Relaxed structures from a DFT study of Cu on C's site in Si2CN4 (Aea2)

They can include metastable forms and reference structures, such as a clean host or a free molecule. Learned potentials proposed many of the starting structures, and made any amorphous part.

A periodic cell (C11CuN48Si24, charge -3), relaxed in r2SCAN with forces of up to 0.19 eV/Å left:
84
Lattice="10.9346 0 0 5.4673 -6.963 -7.2743 5.4673 6.963 -7.2743" pbc="T T T"
C 16.402 0 -14.348
Cu 10.933 -0.001 -13.513
N 13.876 -1.201 -11.739
C 13.721 -0.001 -11.677
C 19.086 0 -11.673
N 18.918 1.197 -11.746
N 19.211 -1.189 -11.504
N 13.606 1.19 -11.518
Si 7.742 -4.029 -9.79
Si 10.464 -2.814 -9.768
Si 11.408 2.81 -9.769
Si 14.127 4.032 -9.788
Si 13.154 -4.213 -9.743
Si 15.909 -2.856 -9.696
Si 16.894 2.858 -9.694
Si 8.717 4.214 -9.743
C 10.936 -0.003 -9.583
N 10.867 1.204 -9.551
N 11.005 -1.21 -9.549
N 16.197 -1.192 -9.404
C 16.4 0.001 -9.434
N 16.605 1.195 -9.397
N 11.651 -3.819 -8.976
N 17.149 -3.807 -8.958
N 14.383 -3.268 -8.981
N 8.952 -3.079 -8.981
N 12.919 3.077 -8.983
N 7.486 3.273 -8.981
N 10.219 3.813 -8.977
N 15.656 3.811 -8.957
Si 11.458 -4.155 -7.296
Si 14.207 -2.949 -7.3
Si 8.857 -2.604 -7.325
N 8.897 -0.903 -7.298
N 12.969 0.901 -7.301
Si 13.013 2.602 -7.326
Si 7.662 2.95 -7.3
Si 10.411 4.155 -7.298
Si 6.195 -4.058 -7.218
C 13.383 -0.219 -7.168
C 8.487 0.22 -7.169
Si 15.671 4.057 -7.217
N 10.929 5.756 -7.05
N 10.94 -5.756 -7.043
N 13.757 -1.352 -6.99
N 8.116 1.354 -6.995
N 15.712 -3.211 -6.573
N 6.157 3.211 -6.575
N 12.994 -3.927 -6.542
N 7.543 -3.217 -6.511
N 10.32 -3.118 -6.548
N 11.551 3.12 -6.549
N 14.327 3.213 -6.51
N 8.876 3.928 -6.543
N 6.516 -5.433 -6.319
N 15.348 5.432 -6.32
Si 7.464 -4.382 -5.12
Si 14.408 4.382 -5.118
Si 4.913 -2.829 -4.904
Si 6.022 2.829 -4.906
Si 13.106 -4.171 -4.835
Si 10.323 -2.839 -4.841
Si 11.546 2.843 -4.841
Si 8.761 4.169 -4.836
N 5.204 -1.174 -4.683
C 5.467 0.001 -4.706
N 5.729 1.176 -4.674
N 10.699 -1.184 -4.56
C 10.935 0.003 -4.587
N 11.169 1.19 -4.553
N 8.835 -3.289 -4.163
N 13.033 3.295 -4.164
N 11.592 -3.771 -4.104
N 6.123 -3.736 -4.119
N 3.381 -3.147 -4.14
N 7.554 3.142 -4.141
N 4.814 3.735 -4.119
N 10.276 3.775 -4.107
N 8.186 -1.294 -2.288
C 8.114 -0.094 -2.27
C 2.822 0.095 -2.273
N 2.742 1.294 -2.299
N 2.922 -1.112 -2.203
N 8.021 1.114 -2.205

A periodic cell (C11CuN48Si24, charge -1, atomic moments summing to 1.5 μB), relaxed in r2SCAN with forces of up to 0.24 eV/Å left:
84
Lattice="10.9346 0 0 5.4673 -6.963 -7.2743 5.4673 6.963 -7.2743" pbc="T T T"
C 16.405 0.032 -14.338
Cu 10.489 -0.168 -13.953
C 13.696 0.081 -11.906
N 13.556 1.277 -11.903
N 13.836 -1.116 -11.843
C 19.031 -0.069 -11.763
N 18.937 1.142 -11.774
N 19.105 -1.27 -11.673
Si 7.744 -4.045 -9.764
Si 11.44 2.824 -9.768
Si 13.204 -4.156 -9.711
Si 10.48 -2.824 -9.74
Si 15.911 -2.747 -9.709
N 10.908 1.221 -9.669
Si 16.959 2.883 -9.685
Si 14.183 4.12 -9.662
Si 8.757 4.21 -9.733
C 10.913 0.014 -9.618
N 10.909 -1.19 -9.525
N 16.116 -1.099 -9.392
C 16.383 0.074 -9.421
N 16.626 1.255 -9.379
N 17.193 -3.621 -8.977
N 8.976 -3.125 -8.958
N 12.966 3.07 -8.991
N 7.536 3.272 -8.959
N 10.269 3.829 -8.976
N 11.695 -3.779 -8.947
N 14.424 -3.214 -8.95
N 15.714 3.804 -8.912
Si 11.498 -4.138 -7.274
Si 6.096 -4.026 -7.313
Si 14.233 -2.9 -7.271
Si 8.837 -2.728 -7.297
N 12.83 0.858 -7.337
Si 12.99 2.547 -7.333
Si 7.738 2.888 -7.296
Si 10.437 4.183 -7.295
C 13.333 -0.222 -7.151
Si 15.726 3.825 -7.182
N 5.689 -5.627 -7.089
N 8.495 -1.094 -7.054
C 8.384 0.104 -7.104
N 8.292 1.305 -7.098
N 10.958 -5.724 -7.028
N 10.908 5.79 -7.042
N 13.788 -1.313 -6.919
N 13.038 -3.908 -6.523
N 7.593 -3.633 -6.538
N 10.339 -3.095 -6.518
N 15.768 -3.123 -6.54
N 6.219 3.081 -6.536
N 14.334 3.083 -6.497
N 11.586 3.164 -6.539
N 8.901 3.918 -6.543
N 15.393 5.206 -6.256
Si 14.351 4.201 -5.051
Si 7.714 -4.056 -4.881
Si 4.94 -2.788 -4.869
Si 8.78 4.231 -4.853
Si 13.156 -4.204 -4.826
Si 10.449 -2.748 -4.83
Si 6.091 2.8 -4.838
Si 11.529 2.89 -4.835
N 5.199 -1.155 -4.565
C 5.535 0.001 -4.586
C 10.954 0.075 -4.561
N 10.832 -1.129 -4.54
N 5.879 1.152 -4.541
N 11.067 1.274 -4.517
N 13.058 3.209 -4.154
N 6.198 -3.702 -4.137
N 11.647 -3.749 -4.092
N 3.444 -3.206 -4.116
N 8.926 -3.118 -4.083
N 7.6 3.217 -4.103
N 4.83 3.688 -4.092
N 10.305 3.896 -4.117
N 2.943 -1.116 -2.241
C 8.17 -0.037 -2.179
C 2.772 0.082 -2.227
N 8.078 1.165 -2.206
N 2.598 1.272 -2.154
N 8.242 -1.241 -2.097

A periodic cell (C11CuN48Si24, charge +1), relaxed in r2SCAN with forces of up to 0.30 eV/Å left:
84
Lattice="10.9346 0 0 5.4673 -6.963 -7.2743 5.4673 6.963 -7.2743" pbc="T T T"
C 16.407 -0.001 -14.352
Cu 10.963 -0.013 -13.765
N 19.255 -1.279 -12.063
C 19.101 -0.088 -11.953
N 13.59 1.293 -12.025
C 13.723 0.097 -11.944
N 13.837 -1.1 -11.824
N 18.966 1.105 -11.809
Si 10.446 -2.826 -9.752
Si 11.437 2.831 -9.75
Si 13.162 -4.167 -9.726
Si 7.693 -4.132 -9.688
Si 15.848 -2.791 -9.715
Si 16.972 2.785 -9.721
Si 14.196 4.131 -9.687
Si 8.723 4.162 -9.727
N 10.852 -1.199 -9.564
C 10.943 0.003 -9.576
N 11.033 1.206 -9.545
N 16.141 -1.175 -9.379
C 16.418 -0.006 -9.432
N 16.698 1.162 -9.403
N 11.649 -3.798 -8.977
N 17.118 -3.692 -8.962
N 14.367 -3.216 -8.953
N 8.933 -3.147 -8.98
N 7.518 3.211 -8.956
N 12.949 3.155 -8.98
N 15.7 3.674 -8.963
N 10.237 3.806 -8.974
Si 11.48 -4.175 -7.301
Si 6.075 -3.822 -7.277
Si 14.15 -2.859 -7.291
Si 8.866 -2.721 -7.317
Si 13.02 2.718 -7.319
Si 7.734 2.852 -7.294
Si 15.811 3.802 -7.279
Si 10.399 4.173 -7.295
N 10.988 -5.762 -7.054
N 8.644 -1.075 -7.128
C 13.447 -0.112 -7.104
C 8.44 0.107 -7.102
N 13.236 1.068 -7.142
N 13.606 -1.301 -7.007
N 8.288 1.297 -7.017
N 10.889 5.759 -7.039
N 5.738 -5.381 -6.714
N 5.233 5.361 -6.733
N 13.022 -3.928 -6.551
N 7.564 -3.509 -6.524
N 10.329 -3.146 -6.533
N 15.704 -2.994 -6.542
N 6.181 2.976 -6.536
N 11.56 3.147 -6.533
N 14.322 3.499 -6.52
N 8.857 3.921 -6.547
Si 13.154 -4.228 -4.861
Si 7.706 -4.035 -4.886
Si 14.184 4.04 -4.888
Si 8.731 4.233 -4.858
Si 4.909 -2.784 -4.833
Si 10.457 -2.808 -4.848
Si 6.042 2.774 -4.825
Si 11.429 2.816 -4.847
N 10.873 -1.199 -4.552
C 10.947 0.005 -4.575
N 5.239 -1.182 -4.468
C 5.477 -0.004 -4.497
N 11.021 1.209 -4.531
N 5.714 1.175 -4.444
N 11.639 -3.839 -4.119
N 6.171 -3.746 -4.145
N 3.414 -3.221 -4.117
N 8.921 -3.108 -4.096
N 12.962 3.128 -4.093
N 7.539 3.222 -4.116
N 4.782 3.745 -4.145
N 10.247 3.845 -4.116
N 2.876 -1.169 -2.247
C 2.706 0.021 -2.182
C 8.252 -0.025 -2.172
N 8.065 1.161 -2.248
N 2.526 1.209 -2.051
N 8.449 -1.21 -2.029

A periodic cell (C11CuN48Si24, atomic moments summing to 0.8 μB), relaxed in r2SCAN with forces of up to 0.13 eV/Å left:
84
Lattice="10.9346 0 0 5.4673 -6.963 -7.2743 5.4673 6.963 -7.2743" pbc="T T T"
C 16.408 -0.001 -14.354
Cu 10.978 -0.017 -13.839
N 19.234 -1.302 -12.032
N 13.605 1.308 -12.012
C 19.099 -0.108 -11.944
C 13.726 0.111 -11.935
N 13.847 -1.086 -11.811
N 18.963 1.087 -11.808
Si 10.449 -2.835 -9.758
Si 11.437 2.834 -9.756
Si 13.162 -4.167 -9.729
Si 7.685 -4.118 -9.684
Si 15.853 -2.791 -9.71
Si 16.967 2.787 -9.713
Si 14.202 4.121 -9.68
Si 8.721 4.167 -9.729
N 10.86 -1.203 -9.595
C 10.943 0 -9.612
N 11.024 1.204 -9.585
N 16.093 -1.161 -9.385
C 16.411 -0.003 -9.431
N 16.729 1.155 -9.401
N 11.653 -3.797 -8.968
N 17.13 -3.658 -8.951
N 14.372 -3.231 -8.952
N 8.941 -3.149 -8.978
N 7.511 3.229 -8.953
N 12.945 3.152 -8.979
N 10.232 3.799 -8.97
N 15.689 3.647 -8.95
Si 11.492 -4.173 -7.292
Si 6.073 -3.839 -7.256
Si 14.159 -2.864 -7.289
Si 8.873 -2.702 -7.318
Si 13.009 2.699 -7.32
Si 7.729 2.86 -7.291
Si 15.814 3.822 -7.256
Si 10.392 4.171 -7.293
N 8.682 -1.049 -7.153
N 13.2 1.045 -7.166
N 10.988 -5.761 -7.052
C 13.401 -0.136 -7.122
C 8.49 0.134 -7.124
N 13.547 -1.326 -7.025
N 8.353 1.325 -7.041
N 10.891 5.759 -7.047
N 5.8 -5.373 -6.676
N 5.192 5.344 -6.665
N 13.034 -3.941 -6.541
N 7.575 -3.468 -6.522
N 10.334 -3.148 -6.527
N 15.706 -2.965 -6.545
N 6.18 2.941 -6.545
N 11.55 3.146 -6.526
N 14.309 3.463 -6.524
N 8.85 3.94 -6.541
Si 13.149 -4.249 -4.851
Si 7.694 -4.025 -4.896
Si 14.196 4.027 -4.902
Si 8.732 4.25 -4.851
Si 4.902 -2.776 -4.841
Si 10.453 -2.81 -4.84
Si 6.048 2.768 -4.838
Si 11.432 2.817 -4.837
C 10.944 0.004 -4.569
N 5.189 -1.168 -4.455
N 10.881 -1.201 -4.545
C 5.476 -0.001 -4.485
N 11.007 1.209 -4.528
N 5.762 1.165 -4.431
N 11.634 -3.84 -4.115
N 6.174 -3.706 -4.134
N 3.413 -3.24 -4.116
N 8.917 -3.112 -4.094
N 12.967 3.125 -4.096
N 7.537 3.238 -4.115
N 4.776 3.703 -4.136
N 10.249 3.848 -4.116
N 8.057 1.159 -2.251
N 2.888 -1.16 -2.25
C 2.717 0.031 -2.187
C 8.239 -0.03 -2.177
N 2.544 1.22 -2.067
N 8.422 -1.217 -2.047

A periodic cell (C11CuN48Si24, atomic moments summing to 2.2 μB), relaxed in r2SCAN with forces of up to 0.15 eV/Å left:
84
Lattice="10.9346 0 0 5.4673 -6.963 -7.2743 5.4673 6.963 -7.2743" pbc="T T T"
C 16.401 -0.001 -14.353
Cu 11.313 -0.069 -13.71
N 19.284 -1.306 -12.035
N 13.538 1.31 -12.045
C 19.125 -0.115 -11.946
C 13.707 0.12 -11.939
N 13.862 -1.072 -11.799
N 18.961 1.076 -11.806
Si 10.449 -2.848 -9.765
Si 11.424 2.838 -9.763
Si 13.161 -4.17 -9.727
Si 7.674 -4.109 -9.684
Si 15.837 -2.771 -9.712
Si 16.968 2.785 -9.709
Si 14.199 4.118 -9.674
Si 8.712 4.173 -9.729
N 10.863 -1.21 -9.632
C 10.939 -0.005 -9.646
N 11.016 1.2 -9.627
N 16.018 -1.133 -9.388
C 16.4 0.007 -9.422
N 16.779 1.147 -9.382
N 11.651 -3.803 -8.964
N 17.127 -3.611 -8.953
N 8.939 -3.15 -8.98
N 12.934 3.151 -8.983
N 10.221 3.797 -8.968
N 14.367 -3.233 -8.948
N 7.504 3.243 -8.947
N 15.682 3.631 -8.945
Si 11.481 -4.176 -7.288
Si 6.053 -3.808 -7.262
Si 14.141 -2.858 -7.287
Si 8.866 -2.699 -7.321
Si 13.007 2.701 -7.322
Si 7.73 2.855 -7.29
Si 15.825 3.811 -7.251
Si 10.389 4.173 -7.292
N 8.664 -1.045 -7.168
N 13.208 1.046 -7.18
C 13.374 -0.141 -7.131
C 8.512 0.144 -7.138
N 8.414 1.341 -7.057
N 10.905 5.758 -7.053
N 10.959 -5.759 -7.044
N 13.482 -1.336 -7.031
N 5.786 -5.369 -6.732
N 5.309 5.303 -6.638
N 13.027 -3.953 -6.541
N 7.56 -3.46 -6.524
N 10.326 -3.144 -6.524
N 15.692 -2.931 -6.547
N 6.176 2.891 -6.548
N 11.545 3.143 -6.526
N 14.309 3.472 -6.534
N 8.841 3.955 -6.542
Si 13.143 -4.262 -4.851
Si 7.677 -4.001 -4.897
Si 14.202 4.013 -4.906
Si 8.731 4.257 -4.851
Si 4.875 -2.76 -4.842
Si 10.45 -2.811 -4.836
Si 6.063 2.744 -4.839
Si 11.425 2.817 -4.836
C 10.936 0.004 -4.565
N 10.884 -1.202 -4.536
C 5.478 -0.007 -4.468
N 10.986 1.211 -4.527
N 5.087 -1.144 -4.436
N 5.87 1.128 -4.418
N 11.625 -3.852 -4.115
N 6.163 -3.672 -4.136
N 3.397 -3.249 -4.111
N 8.912 -3.115 -4.091
N 12.962 3.125 -4.099
N 7.538 3.251 -4.111
N 4.772 3.651 -4.133
N 10.247 3.858 -4.116
N 2.881 -1.151 -2.251
N 8.069 1.158 -2.252
C 2.698 0.038 -2.185
C 8.248 -0.031 -2.172
N 2.51 1.226 -2.059
N 8.427 -1.219 -2.038

A periodic cell (C11CuN48Si24, charge +1), relaxed in r2SCAN with forces of up to 0.24 eV/Å left:
84
Lattice="10.9346 0 0 5.4673 -6.963 -7.2743 5.4673 6.963 -7.2743" pbc="T T T"
C 16.381 -0.003 -14.337
Cu 10.943 -0.015 -13.908
N 19.233 -1.292 -12.05
C 19.104 -0.097 -11.951
C 13.669 0.096 -11.95
N 13.553 1.293 -12.047
N 13.765 -1.103 -11.82
N 18.992 1.1 -11.815
Si 13.135 -4.195 -9.714
Si 7.651 -4.105 -9.673
Si 10.429 -2.836 -9.741
Si 15.792 -2.75 -9.71
Si 11.404 2.821 -9.739
Si 16.97 2.759 -9.707
Si 14.174 4.103 -9.669
Si 8.7 4.189 -9.714
C 10.919 -0.008 -9.567
N 10.85 -1.213 -9.547
N 10.989 1.196 -9.539
N 15.904 -1.102 -9.384
C 16.378 0.005 -9.418
N 16.85 1.112 -9.376
N 11.621 -3.822 -8.964
N 17.105 -3.574 -8.955
N 8.919 -3.159 -8.967
N 12.914 3.143 -8.965
N 10.21 3.805 -8.963
N 14.342 -3.255 -8.938
N 7.488 3.258 -8.936
N 15.66 3.587 -8.95
Si 11.447 -4.183 -7.283
Si 6.056 -3.781 -7.28
Si 14.118 -2.884 -7.281
Si 8.844 -2.708 -7.309
Si 12.986 2.695 -7.306
Si 7.715 2.872 -7.283
Si 15.777 3.766 -7.272
Si 10.382 4.174 -7.284
N 8.629 -1.056 -7.152
N 13.189 1.04 -7.159
C 13.405 -0.139 -7.104
C 8.429 0.126 -7.115
N 10.93 -5.762 -7.023
N 13.572 -1.325 -6.992
N 8.275 1.316 -7.023
N 10.896 5.755 -7.039
N 5.749 -5.387 -6.839
N 5.184 5.355 -6.802
N 12.992 -3.946 -6.535
N 7.537 -3.481 -6.504
N 10.301 -3.14 -6.517
N 15.669 -3.009 -6.525
N 6.162 2.978 -6.524
N 11.529 3.135 -6.517
N 14.293 3.467 -6.504
N 8.837 3.937 -6.535
Si 7.674 -4.031 -4.874
Si 14.161 4.027 -4.877
Si 13.134 -4.24 -4.846
Si 4.882 -2.789 -4.822
Si 10.438 -2.815 -4.827
Si 6.018 2.769 -4.817
Si 11.392 2.814 -4.827
Si 8.694 4.238 -4.847
N 5.235 -1.19 -4.467
N 10.872 -1.206 -4.523
C 5.457 -0.009 -4.493
C 10.913 0.001 -4.55
N 10.955 1.208 -4.51
N 5.679 1.172 -4.441
N 11.613 -3.864 -4.106
N 6.135 -3.76 -4.133
N 3.383 -3.212 -4.102
N 8.895 -3.112 -4.083
N 12.935 3.114 -4.085
N 7.514 3.208 -4.102
N 4.762 3.742 -4.136
N 10.218 3.868 -4.11
N 8.009 1.122 -2.251
N 2.907 -1.124 -2.246
C 8.238 -0.055 -2.151
C 2.655 0.05 -2.156
N 8.48 -1.231 -1.989
N 2.386 1.221 -2.001

A periodic cell (C11CuN48Si24, charge +1), relaxed in r2SCAN with forces of up to 0.15 eV/Å left:
84
Lattice="10.9346 0 0 5.4673 -6.963 -7.2743 5.4673 6.963 -7.2743" pbc="T T T"
C 16.36 0.012 -14.302
Cu 10.438 -0.205 -13.412
N 19.808 -1.02 -12.251
C 19.226 0.05 -12.007
C 13.663 0.003 -11.875
N 13.498 1.198 -11.859
N 13.817 -1.192 -11.824
N 18.764 1.129 -11.796
Si 13.136 -4.172 -9.703
Si 7.698 -4.094 -9.736
Si 10.424 -2.816 -9.707
Si 15.873 -2.849 -9.701
Si 11.423 2.828 -9.712
Si 16.926 2.789 -9.732
Si 14.162 4.125 -9.713
Si 8.702 4.169 -9.719
N 10.826 -1.191 -9.502
C 10.91 0.012 -9.503
C 16.43 -0.039 -9.476
N 10.982 1.215 -9.459
N 16.59 1.156 -9.487
N 16.286 -1.236 -9.407
N 11.623 -3.797 -8.952
N 17.1 -3.838 -8.963
N 14.355 -3.204 -8.958
N 8.897 -3.128 -8.957
N 12.948 3.147 -8.972
N 7.491 3.191 -8.965
N 15.672 3.697 -8.981
N 10.222 3.825 -8.965
Si 11.438 -4.15 -7.277
Si 6.015 -4.142 -7.28
Si 14.167 -2.851 -7.292
Si 8.747 -2.792 -7.28
Si 7.699 2.828 -7.3
Si 13.092 2.769 -7.303
Si 15.848 4.003 -7.324
Si 10.394 4.165 -7.285
C 13.625 -0.048 -7.052
N 13.467 1.146 -7.052
N 10.983 -5.749 -7.004
N 8.341 -1.184 -6.975
N 13.78 -1.243 -6.991
C 8.193 0.009 -7.038
N 8.051 1.206 -7.043
N 5.783 5.435 -6.988
N 10.807 5.773 -6.979
N 5.428 -5.592 -6.595
N 14.342 3.71 -6.563
N 12.978 -3.853 -6.536
N 7.527 -3.779 -6.549
N 15.699 -3.19 -6.54
N 10.263 -3.124 -6.534
N 6.158 3.105 -6.519
N 11.598 3.167 -6.544
N 8.879 3.807 -6.531
Si 7.655 -4.144 -4.864
Si 13.077 -4.143 -4.852
Si 4.908 -2.848 -4.851
Si 10.375 -2.759 -4.854
Si 11.487 2.864 -4.857
Si 14.267 4.171 -4.915
Si 6.011 2.777 -4.819
Si 8.724 4.152 -4.849
N 5.208 -1.206 -4.647
N 10.718 -1.13 -4.575
C 5.431 -0.025 -4.64
C 11 0.044 -4.586
N 5.647 1.159 -4.581
N 11.294 1.215 -4.538
N 6.148 -3.764 -4.104
N 11.588 -3.748 -4.114
N 3.403 -3.247 -4.108
N 8.856 -3.147 -4.121
N 7.52 3.16 -4.103
N 12.972 3.393 -4.108
N 4.79 3.754 -4.105
N 10.235 3.775 -4.105
N 2.856 -1.16 -2.27
C 2.763 0.042 -2.321
N 2.686 1.248 -2.343
C 8.204 -0.028 -2.161
N 8.028 1.163 -2.177
N 8.383 -1.22 -2.07

A periodic cell (C11CuN48Si24, atomic moments summing to 2.2 μB), relaxed in r2SCAN with forces of up to 0.16 eV/Å left:
84
Lattice="10.9346 0 0 5.4673 -6.963 -7.2743 5.4673 6.963 -7.2743" pbc="T T T"
C 16.362 0.022 -14.328
Cu 10.437 -0.124 -13.456
N 19.768 -1.051 -12.212
C 19.212 0.027 -11.994
C 13.666 0.032 -11.872
N 13.872 -1.156 -11.829
N 18.739 1.11 -11.787
N 13.461 1.221 -11.845
Si 13.168 -4.153 -9.709
Si 7.691 -4.104 -9.73
Si 10.44 -2.827 -9.734
Si 15.886 -2.841 -9.711
Si 16.939 2.784 -9.745
Si 11.432 2.854 -9.739
Si 8.693 4.149 -9.721
Si 14.2 4.134 -9.704
C 10.915 0.019 -9.559
N 10.785 -1.182 -9.541
C 16.45 -0.038 -9.509
N 11.034 1.219 -9.536
N 16.618 1.152 -9.52
N 16.298 -1.23 -9.441
N 11.653 -3.776 -8.958
N 17.11 -3.799 -8.953
N 8.923 -3.164 -8.968
N 14.373 -3.176 -8.959
N 7.495 3.167 -8.959
N 12.948 3.186 -8.979
N 15.692 3.663 -8.972
N 10.216 3.813 -8.967
Si 11.474 -4.14 -7.286
Si 8.76 -2.81 -7.293
Si 14.174 -2.795 -7.293
Si 7.722 2.746 -7.299
Si 13.088 2.793 -7.313
Si 15.922 3.86 -7.291
Si 10.372 4.169 -7.291
Si 5.972 -4.04 -7.247
N 13.558 -1.243 -7.061
C 8.349 -0.003 -7.102
C 13.501 -0.04 -7.102
N 8.39 1.202 -7.145
N 13.411 1.159 -7.088
N 11.016 -5.742 -7.027
N 8.331 -1.204 -7.006
N 10.771 5.787 -7.016
N 5.594 5.364 -6.827
N 5.315 -5.461 -6.648
N 7.534 -3.765 -6.554
N 15.728 -2.934 -6.563
N 14.374 3.649 -6.554
N 13.016 -3.86 -6.545
N 10.282 -3.132 -6.542
N 6.161 2.8 -6.549
N 11.6 3.205 -6.545
N 8.851 3.823 -6.541
Si 13.097 -4.172 -4.864
Si 7.652 -4.113 -4.874
Si 4.889 -2.778 -4.854
Si 10.391 -2.764 -4.862
Si 11.496 2.877 -4.862
Si 8.73 4.178 -4.86
Si 14.289 4.153 -4.922
Si 6.053 2.714 -4.829
N 10.727 -1.126 -4.6
C 10.999 0.049 -4.612
N 11.282 1.223 -4.567
N 5.076 -1.16 -4.436
C 5.435 -0.014 -4.423
N 5.783 1.135 -4.318
N 6.151 -3.699 -4.123
N 11.607 -3.743 -4.125
N 3.405 -3.264 -4.11
N 8.877 -3.145 -4.119
N 7.542 3.188 -4.108
N 12.986 3.372 -4.109
N 4.818 3.718 -4.131
N 10.243 3.784 -4.116
C 2.723 0.018 -2.308
N 2.646 1.222 -2.344
N 2.806 -1.187 -2.239
C 8.26 -0.005 -2.168
N 8.093 1.189 -2.173
N 8.429 -1.199 -2.1

A periodic cell (C11CuN48Si24, atomic moments summing to 2.2 μB), relaxed in r2SCAN with forces of up to 0.27 eV/Å left:
84
Lattice="10.9346 0 0 5.4673 -6.963 -7.2743 5.4673 6.963 -7.2743" pbc="T T T"
C 16.404 -0.006 -14.313
N 13.76 -1.204 -11.861
C 13.628 -0.007 -11.92
C 19.13 -0.025 -11.862
N 13.494 1.192 -11.927
N 19.035 1.177 -11.866
N 19.213 -1.231 -11.79
Si 13.148 -4.171 -9.679
Si 7.585 -4.142 -9.661
Si 10.398 -2.854 -9.689
Si 15.803 -2.719 -9.719
Si 11.457 2.792 -9.694
Si 16.978 2.804 -9.705
Si 14.209 4.117 -9.688
Si 8.756 4.177 -9.695
N 15.9 -1.05 -9.505
C 16.39 0.049 -9.481
N 10.651 -1.208 -9.394
C 10.902 -0.029 -9.437
N 16.875 1.149 -9.402
N 11.146 1.153 -9.419
N 11.634 -3.786 -8.935
N 17.113 -3.491 -8.935
N 8.912 -3.326 -8.935
N 14.339 -3.178 -8.934
N 12.957 3.196 -8.94
N 7.507 3.294 -8.927
N 15.68 3.62 -8.941
N 10.242 3.759 -8.933
N 16.043 -5.378 -7.414
Si 11.473 -4.152 -7.261
Si 5.902 -3.899 -7.271
Si 8.732 -2.846 -7.282
Si 14.148 -2.755 -7.269
Si 7.695 2.8 -7.279
Si 13.141 2.84 -7.264
Si 15.92 4.014 -7.273
Si 10.404 4.135 -7.259
C 8.276 -0.005 -7.159
N 5.775 5.509 -7.244
N 8.353 -1.208 -7.136
N 13.551 -1.178 -7.108
C 13.572 0.027 -7.08
N 8.213 1.199 -7.142
N 11.085 -5.774 -6.997
N 13.577 1.231 -6.994
N 10.778 5.762 -7.025
N 12.99 -3.791 -6.513
N 7.462 -3.725 -6.518
N 10.24 -3.192 -6.514
N 15.695 -2.862 -6.486
N 6.156 2.988 -6.503
N 11.626 3.176 -6.506
N 8.884 3.786 -6.514
N 14.373 3.801 -6.517
Si 7.635 -4.141 -4.862
Si 13.151 -4.164 -4.847
Si 4.928 -2.751 -4.789
Si 10.392 -2.836 -4.839
Si 6.009 2.777 -4.808
Si 11.453 2.806 -4.834
Si 8.718 4.145 -4.846
Si 14.2 4.129 -4.833
N 10.778 -1.209 -4.566
C 10.892 -0.008 -4.611
N 11.003 1.194 -4.592
C 5.483 -0.002 -4.404
N 5.577 1.197 -4.41
N 5.385 -1.2 -4.306
N 6.117 -3.817 -4.105
N 11.622 -3.811 -4.107
N 3.404 -3.159 -4.088
N 8.865 -3.186 -4.098
N 12.999 3.092 -4.087
N 7.529 3.151 -4.087
N 4.796 3.796 -4.103
N 10.249 3.818 -4.106
N 3.088 -1.079 -2.265
C 8.249 -0.024 -2.159
N 7.984 1.15 -2.176
N 8.515 -1.201 -2.096
C 2.61 0.011 -2.149
N 2.057 1.103 -1.945
Cu 0.641 0.158 -0.507

A periodic cell (C11CuN48Si24, charge -2, atomic moments summing to 0.8 μB), relaxed in r2SCAN with forces of up to 0.25 eV/Å left:
84
Lattice="10.9346 0 0 5.4673 -6.963 -7.2743 5.4673 6.963 -7.2743" pbc="T T T"
C 16.423 -0.024 -14.319
Cu 11.334 0.228 -13.977
N 19.231 -1.242 -11.868
C 19.138 -0.041 -11.896
N 13.953 -1.144 -11.767
N 19.032 1.161 -11.844
C 13.693 0.04 -11.637
N 13.474 1.207 -11.437
Si 14.134 4.03 -9.79
Si 13.117 -4.213 -9.736
Si 7.706 -4.08 -9.654
Si 15.858 -2.875 -9.682
Si 10.441 -2.795 -9.748
Si 11.403 2.835 -9.735
Si 16.895 2.784 -9.694
Si 8.688 4.189 -9.703
N 11.001 -1.2 -9.636
C 10.967 0.008 -9.585
N 10.936 1.211 -9.485
N 16.148 -1.227 -9.402
C 16.41 -0.049 -9.431
N 16.691 1.123 -9.394
N 11.607 -3.821 -8.972
N 14.346 -3.279 -8.959
N 8.911 -3.023 -8.969
N 7.459 3.249 -8.952
N 15.625 3.682 -8.981
N 17.117 -3.763 -8.904
N 12.908 3.133 -8.947
N 10.192 3.797 -8.939
Si 11.441 -4.165 -7.29
Si 14.162 -2.888 -7.296
Si 8.861 -2.487 -7.303
N 9.11 -0.791 -7.328
Si 13.072 2.754 -7.284
Si 7.617 2.939 -7.267
Si 10.389 4.139 -7.264
Si 15.766 4.225 -7.317
N 15.851 5.858 -7.25
Si 6.22 -3.801 -7.162
C 8.543 0.262 -7.157
N 13.634 -1.286 -7.117
C 13.534 -0.085 -7.105
N 11.008 -5.783 -7.015
N 13.414 1.113 -7.039
N 10.912 5.733 -7.016
N 8.009 1.323 -6.944
N 6.1 3.244 -6.553
N 12.973 -3.88 -6.534
N 10.278 -3.155 -6.547
N 15.667 -3.115 -6.53
N 11.553 3.098 -6.511
N 14.294 3.674 -6.521
N 8.855 3.893 -6.516
N 7.497 -2.897 -6.446
N 6.691 -5.187 -6.335
Si 7.504 -4.245 -5.061
Si 5.988 2.852 -4.899
Si 14.165 4.096 -4.874
Si 13.117 -4.195 -4.846
Si 10.342 -2.913 -4.842
Si 4.872 -2.776 -4.846
Si 11.447 2.746 -4.823
Si 8.729 4.206 -4.819
N 5.082 -1.116 -4.587
C 10.918 -0.085 -4.563
C 5.393 0.045 -4.642
N 5.684 1.213 -4.636
N 10.745 -1.277 -4.524
N 11.097 1.113 -4.543
N 8.844 -3.326 -4.163
N 11.589 -3.878 -4.112
N 6.111 -3.673 -4.084
N 3.352 -3.164 -4.101
N 12.958 3.148 -4.077
N 7.492 3.213 -4.117
N 10.233 3.723 -4.084
N 4.747 3.752 -4.121
N 8.218 -1.288 -2.376
C 8.115 -0.092 -2.321
N 2.895 -1.131 -2.169
C 2.8 0.073 -2.176
N 7.979 1.111 -2.244
N 2.735 1.278 -2.138
